Calculated properties

(11-20) BaCdOPo surface in P63mc, hexagonal, 6.7 Å slab | hybrid DFT (HSE06) | calculated lowest direct band-gap energy E_dir: 2.397 eV
(0001) Rh surface in R-3m, rhombohedral, 4.4 Å slab | PBEsol+DMFT | calculated electronic band gap: 0.00 eV; vs experimental value: bulk Rh (Fm-3m): band gap = 0 eV (a metal, no gap)
IrGe2 in Fm-3m, cubic | hybrid DFT (HSE06) | DOS near EF (about ±0.2 eV): 0.359 states/eV per atom | average vF: 8.433 10⁵ m/s
Ag5Se in P-62m, hexagonal, V_{Ag}^{0} (next to 9 Ag and 3 Se), 36 atoms per supercell | DFT-PBEsol | DOS near EF (about ±0.4 eV): 0.198 states/eV per atom